Relaxed structures from a DFT study of Sc on B's site in BN (F-43m)

They can include metastable forms and reference structures, such as a clean host or a free molecule. Learned potentials proposed many of the starting structures, and made any amorphous part.

A periodic cell (B63N64Sc, charge -1, net moment 1 μB), relaxed in HSE06 with forces of up to 0.20 eV/Å left:
128
Lattice="-7.2194 0 7.2194 0 7.2194 7.2194 -7.2194 7.2194 0" pbc="T T T"
Sc -7.218 7.215 0.024
N -2.706 2.703 2.703
N -4.513 4.51 2.703
N -6.321 6.32 2.706
N -8.118 8.113 2.705
B -3.61 3.607 3.609
B -5.416 5.413 3.612
B -1.804 5.412 3.609
B -7.219 7.217 3.614
B -3.609 7.219 3.61
B -9.022 9.02 3.612
B -5.408 9.027 3.619
B -7.215 10.826 3.612
N -4.512 2.704 4.508
N -6.316 4.51 4.509
N -2.707 4.508 4.507
N -8.123 6.312 4.509
N -4.512 6.312 4.509
N -9.926 8.12 4.508
N -6.315 8.12 4.51
N -8.123 9.924 4.509
B -3.608 1.8 5.409
B -5.415 3.609 5.41
B -1.804 3.605 5.41
B -7.22 5.412 5.41
B -3.61 5.412 5.41
B -9.024 7.217 5.409
B -5.413 7.216 5.41
B -7.219 9.021 5.41
N -6.318 2.708 6.315
N -8.123 4.51 6.311
N -4.512 4.511 6.311
N -9.925 6.314 6.311
N -6.316 6.313 6.313
N -2.708 6.317 6.315
N -11.731 8.115 6.314
N -8.121 8.118 6.314
N -4.513 8.12 6.312
N -9.926 9.922 6.31
N -6.315 9.921 6.311
N -8.118 11.724 6.315
B -7.22 3.609 7.221
B -9.025 5.41 7.218
B -5.413 5.41 7.22
B -10.825 7.217 7.219
B -7.219 7.215 7.218
B -3.613 7.216 7.22
B -9.025 9.022 7.218
B -5.413 9.021 7.22
B -10.828 10.826 7.222
B -7.218 10.821 7.221
B -12.59 9.067 7.251
B -9.068 12.583 7.25
N -8.119 2.711 8.115
N -9.927 4.509 8.119
N -6.314 4.509 8.12
N -11.725 6.318 8.114
N -8.121 6.313 8.117
N -4.513 6.311 8.119
N -9.923 8.12 8.118
N -6.317 8.117 8.117
N -2.711 8.113 8.114
N -8.123 9.92 8.12
N -4.511 9.923 8.118
N -11.695 9.956 8.119
N -9.961 11.694 8.119
N -6.32 11.72 8.114
N -13.348 8.314 8.295
N -8.309 13.337 8.294
B -9.022 3.609 9.019
B -10.827 5.413 9.019
B -7.22 5.41 9.02
B -9.024 7.215 9.02
B -5.413 7.217 9.021
B -10.819 9.027 9.025
B -7.217 9.021 9.021
B -3.611 9.019 9.018
B -12.627 10.832 9.027
B -9.03 10.817 9.026
B -5.416 10.823 9.019
B -10.838 12.623 9.026
B -12.594 7.248 9.054
B -14.409 9.063 9.055
B -7.248 12.589 9.054
B -9.062 14.402 9.055
N -8.123 4.51 9.922
N -9.925 6.312 9.921
N -6.316 6.312 9.92
N -8.122 8.119 9.92
N -4.511 8.12 9.922
N -9.926 9.922 9.923
N -6.314 9.921 9.923
N -11.731 11.727 9.923
N -11.7 8.118 9.954
N -13.537 9.954 9.958
N -8.12 11.697 9.956
N -9.958 13.534 9.955
B -7.218 7.216 10.826
B -9.028 9.027 10.82
B -5.414 9.019 10.828
B -10.828 10.825 10.83
B -7.222 10.826 10.83
B -12.628 12.624 10.82
B -9.029 12.624 10.837
B -10.83 14.431 10.831
N -8.12 6.316 11.723
N -9.957 8.12 11.696
N -6.318 8.117 11.724
N -11.73 9.923 11.728
N -8.122 9.954 11.695
N -13.533 11.697 11.696
N -9.926 11.727 11.727
N -11.701 13.529 11.698
B -9.061 7.249 12.586
B -10.836 9.027 12.626
B -7.251 9.061 12.588
B -12.627 10.817 12.625
B -9.03 10.832 12.624
B -14.407 12.59 12.587
B -10.819 12.623 12.625
B -12.596 14.402 12.587
N -8.295 8.299 13.348
N -13.363 13.352 13.349
N -9.957 9.953 13.534
N -11.702 11.7 13.533
B -9.054 9.055 14.41
B -10.83 10.827 14.434
B -12.604 12.597 14.411

A periodic cell (B63N64Sc, charge +1, net moment 1 μB), relaxed in DD-RSH-CAM with forces of up to 0.28 eV/Å left:
128
Lattice="-7.2194 0 7.2194 0 7.2194 7.2194 -7.2194 7.2194 0" pbc="T T T"
Sc -7.265 7.168 0.144
B -3.615 1.809 1.805
B -5.406 3.601 1.805
N -2.704 2.706 2.698
N -4.51 4.512 2.697
N -6.328 6.319 2.69
N -8.116 8.108 2.69
B -3.619 0.005 3.617
B -1.811 1.811 3.607
B -7.211 3.596 3.616
B -3.608 3.608 3.604
B -9.034 5.401 3.637
B -5.405 5.405 3.607
B -7.22 7.215 3.608
N -4.508 2.707 4.503
N -6.315 4.512 4.503
N -2.706 4.51 4.502
N -8.122 6.313 4.505
N -4.513 6.314 4.503
N -9.923 8.121 4.503
N -6.317 8.118 4.503
N -8.121 9.922 4.503
B -3.605 1.805 5.405
B -9.024 3.613 5.41
B -5.41 3.61 5.406
B -1.808 3.602 5.401
B -10.821 5.411 5.409
B -7.217 5.412 5.412
B -3.614 5.407 5.401
B -9.023 7.218 5.411
B -5.415 7.215 5.409
B -7.22 9.02 5.409
N -6.311 2.714 6.309
N -8.12 4.511 6.309
N -4.511 4.512 6.307
N -9.923 6.316 6.309
N -6.316 6.314 6.309
N -2.709 6.313 6.314
N -11.72 8.124 6.308
N -8.12 8.119 6.309
N -4.512 8.118 6.311
N -9.922 9.923 6.306
N -6.317 9.923 6.311
N -8.121 11.727 6.314
B -7.212 3.616 7.21
B -3.615 3.6 7.204
B -1.879 5.337 7.198
B -9.021 5.414 7.214
B -5.417 5.412 7.212
B -10.819 7.223 7.21
B -7.219 7.216 7.213
B -3.62 7.213 7.215
B -9.023 9.018 7.212
B -5.415 9.02 7.216
B -12.577 9.077 7.225
B -7.222 10.815 7.215
N -8.112 2.71 8.11
N -9.924 4.51 8.114
N -6.313 4.513 8.116
N -11.725 6.323 8.111
N -8.119 6.316 8.114
N -4.515 6.311 8.118
N -9.921 8.122 8.116
N -6.316 8.118 8.115
N -2.706 8.111 8.114
N -8.123 9.92 8.118
N -4.51 9.925 8.116
N -11.692 9.962 8.121
N -9.966 11.688 8.137
N -6.325 11.73 8.114
N -13.336 8.319 8.266
N -8.408 13.249 8.362
B -9.021 3.614 9.018
B -5.408 3.622 9.024
B -10.821 5.413 9.018
B -7.219 5.415 9.018
B -3.641 5.402 9.032
B -9.02 7.216 9.018
B -5.417 7.219 9.021
B -10.812 9.027 9.024
B -7.216 9.018 9.021
B -9.033 10.793 9.032
B -1.888 7.218 9.089
B -12.57 7.256 9.051
B -14.399 9.085 9.052
B -7.218 12.547 9.089
N -8.12 4.511 9.919
N -9.924 6.315 9.919
N -6.314 6.314 9.92
N -8.12 8.12 9.919
N -4.51 8.121 9.921
N -9.926 9.919 9.928
N -6.314 9.925 9.921
N -11.735 11.727 9.928
N -11.7 8.122 9.95
N -13.532 9.954 9.95
N -8.136 11.69 9.958
N -9.964 13.518 9.958
B -7.215 3.612 10.826
B -9.022 5.413 10.819
B -5.412 5.411 10.821
B -10.822 7.219 10.826
B -7.215 7.22 10.819
B -12.626 9.028 10.837
B -9.023 9.021 10.821
B -5.411 9.024 10.823
B -10.83 10.823 10.83
N -8.117 6.318 11.72
N -9.947 8.12 11.705
N -6.313 8.122 11.721
N -11.73 9.923 11.729
N -8.12 9.947 11.704
N -13.534 11.707 11.704
N -9.929 11.725 11.732
N -11.706 13.533 11.703
B -9.048 7.242 12.587
B -10.833 9.024 12.626
B -7.228 9.054 12.594
B -12.63 10.82 12.626
B -14.412 12.607 12.586
B -12.599 14.426 12.593
N -8.248 8.258 13.383
N -13.394 13.407 13.381
N -9.947 9.946 13.531
N -11.708 11.707 13.53
B -9.051 9.064 14.401
B -10.826 10.828 14.432
B -12.589 12.603 14.401

A periodic cell (B63N64Sc), relaxed in DD-RSH-CAM:
128
Lattice="-7.2194 0 7.2194 0 7.2194 7.2194 -7.2194 7.2194 0" pbc="T T T"
Sc -7.22 7.219 0.024
B -1.806 3.611 1.805
B -3.608 5.413 1.805
N -2.707 2.706 2.704
N -4.513 4.512 2.704
N -6.322 6.321 2.706
N -8.118 8.117 2.706
B -1.806 1.805 3.611
B -3.61 3.609 3.609
B -5.414 5.413 3.611
B -1.806 5.413 3.607
B -7.22 7.218 3.613
B -5.409 9.029 3.622
N -4.513 2.706 4.51
N -6.316 4.512 4.51
N -2.708 4.512 4.51
N -8.123 6.315 4.512
N -4.513 6.315 4.51
N -9.926 8.122 4.51
N -6.316 8.122 4.512
N -8.123 9.925 4.51
B -3.608 1.805 5.413
B -5.414 3.611 5.413
B -1.806 3.607 5.413
B -7.219 5.414 5.415
B -3.612 5.413 5.414
B -9.024 7.22 5.415
B -5.415 7.217 5.415
B -7.221 9.023 5.415
B -3.62 9.028 5.409
B -5.41 10.818 5.409
N -6.32 2.709 6.318
N -8.123 4.513 6.314
N -4.513 4.512 6.314
N -9.925 6.315 6.314
N -6.318 6.316 6.315
N -2.71 6.318 6.318
N -11.729 8.118 6.318
N -8.122 8.121 6.315
N -4.515 8.121 6.314
N -9.927 9.925 6.314
N -6.317 9.924 6.314
N -8.12 11.728 6.318
B -7.219 3.612 7.219
B -9.024 5.414 7.22
B -5.415 5.414 7.218
B -10.826 7.22 7.219
B -7.22 7.218 7.219
B -3.614 7.217 7.219
B -9.025 9.023 7.218
B -5.415 9.023 7.22
B -10.83 10.828 7.224
B -7.221 10.824 7.219
B -12.587 9.07 7.25
B -9.072 12.586 7.251
N -8.118 2.708 8.116
N -9.927 4.511 8.12
N -6.316 4.513 8.121
N -11.73 6.32 8.116
N -8.122 6.316 8.119
N -4.515 6.314 8.121
N -9.925 8.122 8.121
N -6.318 8.121 8.119
N -2.71 8.116 8.116
N -8.124 9.924 8.121
N -4.513 9.925 8.12
N -11.699 9.958 8.122
N -9.96 11.698 8.122
N -6.322 11.729 8.116
N -13.35 8.307 8.301
N -8.309 13.349 8.301
B -7.221 5.414 9.024
B -9.024 7.218 9.024
B -5.415 7.219 9.024
B -10.818 9.03 9.031
B -7.219 9.023 9.024
B -3.612 9.024 9.024
B -12.628 10.84 9.031
B -9.031 10.816 9.031
B -5.415 10.826 9.024
B -10.841 12.626 9.031
B -12.586 7.253 9.07
B -14.405 9.072 9.071
B -7.255 12.584 9.071
B -9.073 14.403 9.071
N -8.123 4.511 9.924
N -9.927 6.315 9.924
N -6.316 6.315 9.922
N -8.124 8.122 9.922
N -4.513 8.122 9.924
N -9.927 9.925 9.926
N -6.317 9.926 9.924
N -11.732 11.73 9.926
N -11.699 8.123 9.957
N -13.535 9.958 9.957
N -8.124 11.698 9.957
N -9.96 13.533 9.957
B -10.829 7.223 10.83
B -7.22 7.218 10.825
B -9.03 9.029 10.819
B -5.415 9.024 10.826
B -14.435 10.829 10.83
B -10.83 10.828 10.83
B -7.224 10.827 10.83
B -12.629 12.627 10.819
B -9.031 12.627 10.841
B -10.83 14.434 10.83
N -8.12 6.319 11.725
N -9.957 8.122 11.7
N -6.32 8.118 11.725
N -11.732 9.926 11.731
N -8.124 9.955 11.7
N -13.535 11.701 11.7
N -9.928 11.73 11.73
N -11.702 13.534 11.7
B -9.067 7.25 12.589
B -7.252 9.065 12.589
B -9.03 10.838 12.628
B -14.408 12.59 12.589
B -10.82 12.628 12.628
B -12.592 14.406 12.589
N -8.295 8.293 13.356
N -13.364 13.363 13.356
N -9.957 9.955 13.534
N -11.702 11.701 13.533
B -9.068 9.067 14.404
B -10.83 10.828 14.434
B -12.591 12.589 14.404

A periodic cell (B63N64Sc, charge -1, net moment 1 μB), relaxed in DD-RSH-CAM:
128
Lattice="-7.2194 0 7.2194 0 7.2194 7.2194 -7.2194 7.2194 0" pbc="T T T"
Sc -7.219 7.216 0.018
N -2.706 2.703 2.702
N -4.513 4.51 2.702
N -6.321 6.319 2.706
N -8.117 8.113 2.707
B -3.61 3.607 3.609
B -5.415 5.413 3.613
B -1.804 5.412 3.609
B -7.219 7.216 3.615
B -9.023 9.019 3.613
B -5.409 9.027 3.622
B -7.213 10.824 3.611
N -4.512 2.704 4.508
N -6.316 4.509 4.508
N -2.707 4.509 4.507
N -8.122 6.313 4.511
N -4.512 6.313 4.508
N -9.926 8.119 4.509
N -6.316 8.119 4.511
N -8.122 9.923 4.508
B -3.608 1.801 5.409
B -5.415 3.608 5.41
B -1.804 3.604 5.41
B -7.219 5.411 5.41
B -3.611 5.412 5.409
B -9.024 7.216 5.41
B -5.414 7.215 5.41
B -7.219 9.021 5.41
N -6.319 2.709 6.315
N -8.123 4.511 6.312
N -4.512 4.509 6.311
N -9.924 6.313 6.311
N -6.317 6.314 6.313
N -2.709 6.317 6.315
N -11.728 8.115 6.315
N -8.121 8.118 6.313
N -4.514 8.119 6.312
N -9.925 9.922 6.311
N -6.315 9.921 6.312
N -8.119 11.723 6.315
B -7.221 3.611 7.221
B -9.024 5.411 7.22
B -5.413 5.41 7.219
B -10.825 7.215 7.221
B -7.219 7.216 7.219
B -3.613 7.217 7.221
B -9.025 9.021 7.219
B -5.413 9.021 7.22
B -10.828 10.825 7.226
B -7.217 10.822 7.221
B -12.588 9.068 7.254
B -9.069 12.583 7.254
N -8.118 2.711 8.114
N -9.927 4.509 8.118
N -6.315 4.511 8.119
N -11.725 6.318 8.114
N -8.12 6.314 8.117
N -4.514 6.312 8.118
N -9.923 8.119 8.118
N -6.317 8.118 8.117
N -2.712 8.114 8.114
N -8.122 9.921 8.118
N -4.511 9.923 8.118
N -11.696 9.956 8.12
N -9.961 11.695 8.119
N -6.32 11.72 8.114
N -13.347 8.314 8.296
N -8.311 13.338 8.296
B -9.022 3.609 9.018
B -10.826 5.413 9.018
B -7.22 5.41 9.02
B -3.621 5.404 9.025
B -9.024 7.215 9.02
B -5.413 7.217 9.02
B -10.816 9.027 9.025
B -7.218 9.021 9.02
B -3.612 9.019 9.019
B -12.626 10.835 9.026
B -9.03 10.815 9.026
B -5.416 10.823 9.018
B -12.592 7.251 9.056
B -14.406 9.064 9.057
B -7.251 12.587 9.056
B -9.065 14.401 9.058
N -8.122 4.51 9.922
N -9.925 6.313 9.922
N -6.315 6.312 9.92
N -8.122 8.119 9.92
N -4.513 8.119 9.922
N -9.926 9.923 9.924
N -6.316 9.922 9.922
N -11.731 11.727 9.924
N -11.7 8.12 9.954
N -13.535 9.954 9.956
N -8.122 11.697 9.956
N -9.958 13.531 9.955
B -10.829 7.222 10.829
B -7.219 7.216 10.826
B -9.029 9.026 10.819
B -5.414 9.02 10.828
B -10.828 10.825 10.832
B -7.224 10.827 10.83
B -12.628 12.624 10.82
B -9.028 12.624 10.841
B -10.828 14.43 10.829
N -8.12 6.316 11.723
N -9.957 8.121 11.696
N -6.318 8.115 11.722
N -11.73 9.924 11.728
N -8.123 9.954 11.694
N -13.534 11.697 11.695
N -9.927 11.727 11.728
N -11.7 13.53 11.696
B -9.063 7.251 12.585
B -10.838 9.027 12.625
B -7.253 9.063 12.585
B -12.628 10.816 12.624
B -9.029 10.834 12.624
B -14.404 12.588 12.585
B -10.819 12.624 12.625
B -12.593 14.4 12.585
N -8.298 8.302 13.347
N -13.36 13.351 13.348
N -9.957 9.954 13.532
N -11.7 11.698 13.532
B -9.057 9.058 14.409
B -10.829 10.826 14.433
B -12.6 12.594 14.409

A periodic cell (B63N64Sc, charge +1, net moment 1 μB), relaxed in DD-RSH-CAM with forces of up to 0.11 eV/Å left:
128
Lattice="-7.2194 0 7.2194 0 7.2194 7.2194 -7.2194 7.2194 0" pbc="T T T"
B -3.6 3.599 0.012
B -5.339 5.341 0.01
B -3.614 1.809 1.81
B -5.412 3.607 1.816
B -1.81 3.613 1.809
B -3.607 5.412 1.815
N -2.712 2.711 2.709
N -4.517 4.516 2.708
N -6.327 6.325 2.71
N -8.126 8.124 2.713
B -3.604 0.011 3.603
B -5.413 1.815 3.605
B -1.811 1.81 3.614
B -7.225 3.612 3.616
B -3.613 3.613 3.613
B -0.012 3.602 3.602
B -9.03 5.413 3.624
B -5.418 5.417 3.618
B -1.816 5.412 3.605
B -7.226 7.225 3.619
B -3.613 7.223 3.615
B -5.415 9.028 3.623
N -4.516 2.711 4.513
N -6.32 4.516 4.513
N -2.712 4.516 4.513
N -8.126 6.319 4.515
N -4.517 6.319 4.513
N -9.931 8.127 4.514
N -6.32 8.125 4.515
N -8.128 9.93 4.514
B -5.345 0.017 5.34
B -0.014 5.344 5.338
B -3.607 1.816 5.411
B -9.027 3.618 5.415
B -5.418 3.618 5.417
B -1.817 3.607 5.411
B -10.802 5.406 5.407
B -7.221 5.418 5.419
B -3.619 5.417 5.417
B -9.024 7.223 5.417
B -5.419 7.22 5.419
B -7.224 9.023 5.417
B -3.62 9.026 5.416
B -5.407 10.801 5.406
N -6.323 2.714 6.321
N -8.126 4.516 6.318
N -4.517 4.516 6.317
N -9.927 6.317 6.315
N -6.321 6.32 6.318
N -2.715 6.322 6.322
N -11.736 8.119 6.318
N -8.125 8.124 6.317
N -4.517 8.124 6.318
N -9.93 9.929 6.317
N -6.318 9.927 6.315
N -8.118 11.737 6.32
B -7.224 3.618 7.224
B -3.615 3.613 7.224
B -9.023 5.416 7.223
B -5.419 5.418 7.221
B -10.822 7.221 7.218
B -7.222 7.221 7.221
B -3.619 7.223 7.225
B -9.026 9.025 7.219
B -5.417 9.022 7.223
B -7.222 10.822 7.219
B -12.603 9.079 7.251
B -9.083 12.602 7.254
N -8.124 2.715 8.123
N -9.93 4.515 8.124
N -6.32 4.516 8.123
N -11.737 6.323 8.114
N -8.125 6.319 8.122
N -4.517 6.319 8.123
N -9.929 8.123 8.12
N -6.32 8.124 8.122
N -2.717 8.123 8.124
N -8.124 9.928 8.12
N -4.516 9.93 8.124
N -11.707 9.955 8.124
N -9.958 11.705 8.125
N -6.324 11.738 8.114
N -13.39 8.292 8.283
N -8.301 13.387 8.292
B -5.415 3.621 9.028
B -7.224 5.416 9.022
B -3.624 5.413 9.03
B -9.026 7.219 9.024
B -5.417 7.223 9.023
B -10.821 9.03 9.03
B -7.22 9.025 9.024
B -9.032 10.82 9.031
B -12.601 7.256 9.078
B -14.427 9.07 9.069
B -7.259 12.6 9.082
B -9.074 14.426 9.072
N -8.127 4.515 9.927
N -9.93 6.319 9.926
N -6.317 6.316 9.924
N -8.123 8.123 9.925
N -4.516 8.127 9.927
N -9.928 9.926 9.927
N -6.32 9.93 9.926
N -11.732 11.73 9.924
N -11.707 8.125 9.954
N -13.538 9.956 9.955
N -8.127 11.705 9.955
N -9.96 13.537 9.958
B -5.407 5.406 10.801
B -7.22 7.22 10.82
B -9.03 9.029 10.823
B -10.828 10.827 10.829
N -8.119 6.32 11.729
N -9.952 8.124 11.708
N -6.32 8.119 11.729
N -11.731 9.924 11.731
N -8.125 9.951 11.709
N -13.525 11.697 11.695
N -9.926 11.729 11.731
N -11.699 13.523 11.696
B -9.072 7.251 12.605
B -7.251 9.071 12.605
N -13.272 13.277 13.26
N -8.269 8.269 13.397
N -9.952 9.95 13.537
N -11.698 11.697 13.522
B -9.062 9.061 14.427
Sc -14.362 14.348 14.401

A periodic cell (B63N64Sc, charge +2), relaxed in DD-RSH-CAM with forces of up to 0.15 eV/Å left:
128
Lattice="-7.2194 0 7.2194 0 7.2194 7.2194 -7.2194 7.2194 0" pbc="T T T"
Sc -7.22 7.22 0.159
N -2.706 2.705 2.699
N -4.514 4.513 2.7
N -6.328 6.327 2.691
N -8.112 8.111 2.691
B -1.811 1.81 3.602
B -3.61 3.609 3.601
B -5.41 5.408 3.602
B -7.22 7.218 3.607
B -3.601 7.215 3.613
N -4.511 2.708 4.505
N -6.317 4.514 4.505
N -2.709 4.51 4.505
N -8.124 6.315 4.509
N -4.516 6.315 4.505
N -9.924 8.121 4.505
N -6.316 8.122 4.509
N -8.123 9.923 4.505
B -3.605 1.807 5.398
B -5.412 3.613 5.398
B -1.809 3.604 5.398
B -10.824 5.412 5.41
B -7.218 5.414 5.409
B -3.615 5.41 5.399
B -9.024 7.221 5.41
B -5.416 7.216 5.41
B -7.222 9.023 5.41
B -3.616 9.025 5.41
B -5.413 10.823 5.41
N -6.31 2.716 6.316
N -8.121 4.514 6.315
N -4.513 4.511 6.31
N -9.924 6.318 6.315
N -6.318 6.316 6.313
N -2.718 6.309 6.316
N -11.722 8.128 6.316
N -8.122 8.121 6.313
N -4.516 8.119 6.315
N -9.927 9.925 6.31
N -6.319 9.923 6.315
N -8.13 11.721 6.316
B -5.355 1.863 7.206
B -7.216 3.618 7.212
B -3.61 3.609 7.186
B -9.023 5.415 7.216
B -5.417 5.415 7.211
B -1.865 5.354 7.206
B -10.819 7.223 7.211
B -7.22 7.218 7.215
B -3.62 7.214 7.211
B -9.022 9.021 7.211
B -5.417 9.021 7.216
B -7.224 10.819 7.211
N -8.111 2.711 8.117
N -9.925 4.513 8.119
N -6.313 4.515 8.122
N -11.727 6.327 8.117
N -8.121 6.317 8.12
N -4.516 6.311 8.122
N -9.923 8.126 8.122
N -6.319 8.12 8.12
N -2.713 8.11 8.117
N -8.127 9.922 8.122
N -4.514 9.924 8.12
N -11.688 9.97 8.143
N -9.972 11.686 8.143
N -6.329 11.726 8.117
N -13.288 8.369 8.314
N -8.37 13.288 8.313
B -9.027 3.615 9.022
B -5.409 3.633 9.027
B -10.823 5.411 9.021
B -7.221 5.417 9.02
B -3.635 5.408 9.027
B -9.021 7.217 9.02
B -5.419 7.22 9.02
B -10.805 9.029 9.026
B -7.218 9.02 9.02
B -3.617 9.025 9.022
B -9.031 10.804 9.027
B -5.413 10.822 9.022
B -7.186 1.876 9.061
B -1.877 7.186 9.06
B -12.563 7.251 9.06
B -7.253 12.561 9.06
N -8.121 4.512 9.924
N -9.926 6.317 9.924
N -6.316 6.315 9.925
N -8.123 8.122 9.925
N -4.513 8.12 9.924
N -9.925 9.923 9.939
N -6.319 9.925 9.924
N -11.735 11.733 9.939
N -11.69 8.136 9.968
N -13.521 9.968 9.968
N -8.138 11.688 9.968
N -9.97 13.52 9.968
B -7.222 3.619 10.833
B -9.024 5.414 10.821
B -5.417 5.416 10.823
B -7.22 7.218 10.821
B -3.62 7.222 10.833
B -12.622 9.035 10.844
B -9.023 9.021 10.823
B -5.415 9.023 10.821
B -10.83 10.828 10.83
B -7.218 10.818 10.833
B -9.037 12.621 10.844
N -8.122 6.317 11.726
N -9.949 8.121 11.714
N -6.318 8.12 11.726
N -11.729 9.928 11.742
N -8.122 9.947 11.714
N -13.537 11.709 11.714
N -9.93 11.728 11.741
N -11.71 13.535 11.713
B -9.053 7.239 12.593
B -7.242 9.05 12.592
B -9.027 10.833 12.63
B -14.417 12.606 12.593
B -12.606 14.417 12.593
N -8.262 8.259 13.388
N -13.398 13.398 13.388
N -9.95 9.949 13.54
N -11.709 11.708 13.54
B -9.063 9.06 14.401
B -10.83 10.828 14.433
B -12.597 12.596 14.401

A periodic cell (B63N64Sc, charge +2), relaxed in DD-RSH-CAM with forces of up to 0.21 eV/Å left:
128
Lattice="-7.2194 0 7.2194 0 7.2194 7.2194 -7.2194 7.2194 0" pbc="T T T"
Sc -7.17 7.272 0.148
B -1.812 3.612 1.804
B -3.606 5.406 1.804
N -2.708 2.703 2.702
N -4.516 4.511 2.702
N -6.325 6.329 2.69
N -8.109 8.113 2.69
B -1.812 1.807 3.604
B -3.612 3.607 3.603
B -0.01 3.62 3.617
B -5.412 5.406 3.604
B -1.808 5.41 3.603
B -7.218 7.22 3.608
B -3.6 7.209 3.617
B -5.404 9.035 3.634
N -4.514 2.705 4.506
N -6.317 4.513 4.506
N -2.711 4.508 4.506
N -8.122 6.316 4.508
N -4.516 6.312 4.506
N -9.925 8.121 4.506
N -6.316 8.122 4.511
N -8.126 9.922 4.507
B -3.605 1.808 5.399
B -5.411 3.614 5.399
B -1.809 3.605 5.405
B -7.218 5.414 5.409
B -3.614 5.409 5.405
B -9.024 7.22 5.409
B -5.416 7.215 5.411
B -7.223 9.022 5.411
B -3.616 9.023 5.409
B -5.416 10.822 5.409
N -6.314 2.708 6.318
N -8.12 4.511 6.317
N -4.514 4.509 6.311
N -9.927 6.318 6.317
N -6.318 6.315 6.316
N -2.717 6.308 6.312
N -11.73 8.124 6.317
N -8.123 8.12 6.316
N -4.516 8.117 6.315
N -9.929 9.924 6.311
N -6.321 9.922 6.315
N -8.13 11.721 6.313
B -5.343 1.876 7.196
B -7.215 3.618 7.215
B -3.605 3.614 7.198
B -9.024 5.415 7.217
B -5.415 5.414 7.212
B -1.859 5.36 7.22
B -10.82 7.223 7.215
B -7.221 7.218 7.215
B -3.618 7.211 7.21
B -9.024 9.023 7.212
B -5.418 9.02 7.215
B -7.228 10.82 7.21
B -3.613 10.826 7.213
N -8.112 2.704 8.117
N -9.928 4.51 8.121
N -6.314 4.513 8.124
N -11.734 6.326 8.118
N -8.123 6.316 8.122
N -4.516 6.311 8.122
N -9.926 8.124 8.124
N -6.32 8.118 8.121
N -2.712 8.109 8.114
N -8.128 9.922 8.122
N -4.515 9.923 8.121
N -11.693 9.965 8.141
N -9.966 11.692 8.128
N -6.329 11.727 8.115
N -8.324 13.333 8.272
N -13.252 8.404 8.363
B -5.404 3.639 9.033
B -7.222 5.416 9.021
B -3.626 5.406 9.025
B -9.022 7.217 9.021
B -5.418 7.218 9.019
B -10.799 9.034 9.033
B -7.221 9.02 9.019
B -3.616 9.02 9.018
B -9.032 10.812 9.025
B -5.418 10.822 9.018
B -7.218 1.888 9.088
B -12.551 7.218 9.088
B -7.261 12.569 9.052
B -9.089 14.397 9.052
N -8.125 4.51 9.924
N -9.929 6.313 9.924
N -6.319 6.314 9.927
N -8.125 8.119 9.927
N -4.514 8.119 9.924
N -9.923 9.924 9.935
N -6.319 9.924 9.924
N -11.733 11.735 9.935
N -11.692 8.136 9.964
N -13.522 9.966 9.964
N -8.131 11.696 9.957
N -9.961 13.527 9.957
B -5.415 5.414 10.822
B -7.223 7.216 10.821
B -3.616 7.217 10.826
B -9.025 9.023 10.822
B -5.416 9.022 10.818
B -10.828 10.83 10.83
B -7.222 10.822 10.827
B -9.033 12.625 10.838
N -8.126 6.312 11.724
N -9.951 8.117 11.709
N -6.32 8.118 11.725
N -11.731 9.927 11.739
N -8.122 9.945 11.712
N -13.541 11.707 11.71
N -9.929 11.729 11.737
N -11.712 13.535 11.712
B -9.058 7.229 12.593
B -7.246 9.047 12.588
B -9.027 10.833 12.627
B -14.428 12.601 12.594
B -10.824 12.631 12.627
B -12.611 14.412 12.588
N -8.265 8.247 13.385
N -13.411 13.395 13.387
N -9.951 9.947 13.538
N -11.711 11.707 13.538
B -9.068 9.051 14.399
B -12.606 12.59 14.399
